* tetragonal zirconium trialuminide: PBEsol volume 17.0 Å³ per atom; vs measured: volume = 17.34 Å³/atom (diffraction)
* Ni2CuAl (space group Pmm2, No. 25), (110) slab, 4.2 Å thick: PBEsol mean distance to the nearest neighbour 2.425 Å, distance between the film's outermost nuclei 2.391 Å, shortest distance between two atoms 2.377 Å
* FeCoB2 (space group Pmc2_1, No. 26), (010) slab, 7.8 Å thick: PBEsol magnetic moment 0.46 μB per atom
* TiTaCN (space group R3m, No. 160), (11-20) slab, 4.6 Å thick: r2SCAN work function 3.81 eV
* RbKAl2F8 (space group Cmmm, No. 65): PBEsol formation energy -3.38 eV per atom
* HfZr2TiO8 (space group P-42m, No. 111): HSE06 computed widest gap near the Fermi level 5.087 eV, computed gap between filled and empty levels 5.087 eV
* Cd2ZnS2Se (space group Imm2, No. 44): HSE06@PBE computed smallest direct gap 2.082 eV
* Ga2AlAs3 (space group I-4m2, No. 119), (100) slab, 6.1 Å thick: PBE mean distance to the nearest neighbour 2.481 Å, distance between the film's outermost nuclei 4.564 Å, shortest distance between two atoms 2.457 Å